Crystal; Space group; System; measured; Functional; Remark; Result
blue gold (AuIn2); -; (110) in-plane biaxial strain of +1.5%; unstrained AuIn2 (Fm-3m): volume 22.91 Å³/atom (diffraction); PET-MAD-S 1.6 (machine-learned potential); -; cell volume per atom 23.9 Å³/atom
cubic thallium hexachlorostannate; Fm-3m, no. 225; -; -; PBEsol; -; me* 0.42 m₀
Sr3In2O5Se; P4/mmm; -; -; PBEsol; -; me* 0.19 m₀
tetragonal ZrMg2Ga; I4/mmm, no. 139; -; -; SCAN; doubtful: it includes the strain energy of another functional's geometry; formation enthalpy -0.16 eV per atom
Rb2LiCrI6; P-3m1; -2.25% biaxial strain in the (0001) plane; -; WC; -; magnetic moment 0.30 Bohr magnetons per atom
TaRuCu4; F-43m; -; -; SevenNet-l3i5 (machine-learned potential); -; "isotropic aggregate VP 5.159 km s⁻¹; polycrystalline shear wave velocity 1.921 km s⁻¹; Debye temperature derived from elastic moduli 278.4 K"
monoclinic SnAu2SbBi2; Cm, no. 8; -; -; PBEsol; -; "lattice parameter a 7.956 Å; b lattice parameter 4.623 Å; unit-cell edge length c 9.220 Å; density ρ 10.85 g cm⁻³; average nearest-neighbor distance 2.850 Å; β (conventional cell) 108.2 deg"
tetragonal BaZnPb6; P4/mmm, no. 123; -; -; HSE06; -; computed energy gap 0.00 eV
hexagonal LaAuSb; P6_3/mmc, no. 194; -; -; mBEEF; doubtful: it includes the strain energy of another functional's geometry; formation enthalpy -1.17 eV per atom
tetragonal SnCd3Se4; I4/mmm, no. 139; (001) in-plane biaxial strain of -3%; -; WC; -; density of states within about 0.2 eV of the Fermi energy 0.176 states/eV per atom
rhombohedral MgAl2SiO6; R-3, no. 148; -; -; HSE06; doubtful: it includes the strain energy of another functional's geometry; formation enthalpy -2.93 eV per atom
triclinic C4H5NO4S; P-1, no. 2; (100) in-plane biaxial strain of +1%; -; r²SCAN+D3(BJ); doubtful; harmonic mean of the directional hole effective masses 7.027 m₀
trigonal Pd4CuIn5; P3m1, no. 156; (0001) in-plane biaxial strain of +2%; -; r2SCAN; -; "lattice parameter a 3.293 Å; unit-cell edge length c 20.18 Å; density ρ 9.316 g cm⁻³; average nearest-neighbor distance 2.705 Å; distance from indium to the closest atom in its first coordination shell 2.678 Å; longest In bond length in the first coordination shell 2.774 Å"
tetragonal iron(III) phosphate; I4_1/a, no. 88; at 6 GPa; -; r2SCAN; -; magnetic moment 0.83 Bohr magnetons per atom
tetragonal Au3Sn; I4/mmm, no. 139; -; -; r2SCAN; -; cell volume per atom 19.1 Å³/atom
tetragonal Li2PbGeSe4; I-42m, no. 121; -; -; HSE06; -; cell volume per atom 23.8 Å³/atom